First-principles data

We ran DFT (r2SCAN) on ordered NiSi0.25Ge0.75 (Pm) ((100)-plane biaxial strain: -2.4%) and found that its DOS within ~0.2 eV of E_F is 0.263 states/eV per atom.
When iron(II) oxide (Fm-3m) is calculated with SevenNet-0 (machine-learned potential), the atomic volume is 10.5 Å3/atom. As measured, FeO (Fm-3m) has a volume of 10.12 Å³/atom (298 K, diffraction).
When Pt10Zn3Sn3 (Amm2) ((100) biaxial strain, ε_∥ = +2.4%, ε_⊥ = 0) is calculated with rev-vdW-DF2 (remark: doubtful: the average over energy may be far from the value at the Fermi level itself, and can even change the other way), the DOS within ~0.4 eV of E_F is 0.327 states/eV per atom.
We ran MACE-MPA-0 (machine-learned potential) on Rb2TaNbO6 (P4/mmm) and found that its atomic volume is 13.7 Å3/atom.
We ran DFT-PBEsol on PbHfN2 (P4/nmm) (keeping the PbTiN2 lattice) and found that its electron effective mass is 0.19 m_0.
When Pb2HfSnO6 (Pmm2) is calculated with DFT (r2SCAN), the electron effective mass is 0.35 m_0.
We ran DFT-PBEsol on CdZn2Te3 (I-4m2) (+1.5% shear strain between [001] and [110]) and found that its wavenumber of the lowest-lying optical phonon at the Brillouin zone centre (negative if imaginary) is 39.32 cm⁻¹.
We ran MACE-MPA-0 (machine-learned potential) on Ca4CSI2 (C2/m) and found that its polycrystalline shear modulus in the Voigt-Reuss-Hill approximation is 23.98 GPa, its E_Hill is 59.38 GPa, its isotropic Poisson ratio (VRH) is 0.238, its longitudinal sound velocity v_l (polycrystalline) is 4.434 km s⁻¹, its polycrystalline transverse sound velocity is 2.599 km s⁻¹ and its Debye temperature Θ_D from the average sound velocity is 286.7 K.
When bromide of Millon's base (R3m) is calculated with PBE+D3(BJ), the a-axis lattice constant is 3.900 angstrom, the c lattice constant is 21.96 angstrom, the mass density is 8.526 g/cm3, the mean NN distance is 2.347 angstrom, the shortest bond length from Br to its first coordination sphere is 2.854 angstrom and the longest Br bond length in the first coordination shell is 2.854 angstrom.
When AuInO2 (P63/mmc) is calculated with MACE-MPA-0 (machine-learned potential) (remark: without LO-TO splitting), the highest Γ-point phonon frequency is 561 cm⁻¹.
When RbLaS2 (R-3m) (uniaxial strain ε = +1.6% along [0001]) is calculated with DFT (r2SCAN), the calculated bandgap energy is 2.88 eV. As measured, RbLaS2 (R-3m) has a band gap of 3.84 eV (doped, band edge in photoluminescence excitation).
When RuMn3Se8 (R-3) is calculated with PET-OMat-S (machine-learned potential), the compression modulus is 150 GPa.